Rb$_{3}$MnNi$_{2}$F$_{9}$ in P6$_{3}$/mmc, hexagonal / PBE+U / maximum local spin moment: 4.650 μB
LaNi9Ge4 in I4/mcm / GGA-PBE / maximum local spin moment: 0.000 μB
Cu$_{2}$CdSnO$_{4}$ in P$\bar{3}$m1, trigonal, at 5 GPa / HSE / maximum local spin moment: 0.212 μB
Rb3Gd2Cl9 in P-3m1 / PBE+U / maximum local spin moment: 6.850 μB
Na14Mn2O9 in P-3 / r²SCAN / maximum local spin moment: 4.380 μB
double perovskite Ba$_{2}$ZnReO$_{6}$ / GGA-PBE / maximum local spin moment: 0.733 μB
MnPSe$_{3}$ in C2, monoclinic / LDA / maximum local spin moment: 2.272 μB; vs experimental value: MnPSe3 (R-3): ordered moment = 4.74 μB (for Mn, 4.2 K, neutron powder diffraction)
Sr$_{2}$RhMnO$_{6}$ in P$\bar{3}$m1, trigonal / PBE+U / maximum local spin moment: 3.030 μB
Hf$_{2}$TiVO$_{8}$ in Cm, monoclinic, +3.6% biaxial strain in the (001) plane / GGA-PBE / maximum local spin moment: 1.097 μB
MnSiN$_{2}$ in Pna2$_{1}$, orthorhombic, +4.5% shear strain between [100] and [001] / GGA-PBE / maximum local spin moment: 3.624 μB / energy difference ΔE with respect to the unstrained lattice: 4.869 meV atom⁻¹ / τ: 3.231 GPa
SrEuAl$_{8}$ in Cmmm, orthorhombic, -3% biaxial strain in the (001) plane / GGA-PBE / maximum local spin moment: 6.536 μB / energy difference ΔE with respect to the unstrained lattice: 15.06 meV atom⁻¹ / average in-plane stress (tensile positive): -3.784 GPa
rhombohedral CrCl$_{3}$ / r²SCAN / maximum local spin moment: 2.776 μB; vs experimental value: ordered moment = 2.86 μB (for Cr, at 5.5 K, by neutron diffraction, on a single crystal)
BiNiO2F2 in C2/c / PBE+U / maximum local spin moment: 1.870 μB
BaScNiF$_{7}$ in C2/c, monoclinic / PBE+U / maximum local spin moment: 1.840 μB
Ca$_{2}$CrP$_{2}$O$_{9}$ in P2$_{1}$/m, monoclinic / r²SCAN / maximum local spin moment: 2.170 μB
Co$_{3}$VAsO$_{8}$ in C2/m, monoclinic / r²SCAN / maximum local spin moment: 2.690 μB
BaGdAuAl$_{3}$ in Fddd, orthorhombic / PBE+U / maximum local spin moment: 6.960 μB
Sr$_{2}$CoFeF$_{9}$ in P2$_{1}$, monoclinic / r²SCAN / maximum local spin moment: 4.260 μB
Ca$_{4}$VCr$_{2}$O$_{10}$ in Cm, monoclinic / PBE+U / maximum local spin moment: 2.480 μB
MnSO4 in Cmcm, +1.6% uniaxial strain along [010] / GGA-PBE / maximum local spin moment: 4.546 μB / energy difference ΔE with respect to the unstrained lattice: 0.583 meV atom⁻¹ / σ (uniaxial, tension positive): 1.242 GPa; vs experimental value: unstrained MnSO4 (Cmcm): ordered moment = 4.8 μB (for Mn, 4.2 K, neutron powder diffraction)
ordered Na$_{0.5}$Li$_{0.5}$FeF$_{3}$ in Amm2, orthorhombic, +1% uniaxial strain along [100] / GGA-PBEsol / maximum local spin moment: 3.645 μB / energy difference ΔE with respect to the unstrained lattice: 0.086 meV atom⁻¹ / σ (uniaxial, tension positive): 0.684 GPa
Ba3CaV4O12 in Pmmm / r²SCAN / maximum local spin moment: 1.240 μB
MnCl$_{2}$ in C2/m, monoclinic / r2SCAN+rVV10 / maximum local spin moment: 4.459 μB
BaMnSb$_{2}$ in I4/mmm, tetragonal / GGA-PBEsol / maximum local spin moment: 3.648 μB; vs experimental value: ordered moment = 3.95 μB (for Mn, at 4 K, by neutron diffraction, on a single crystal)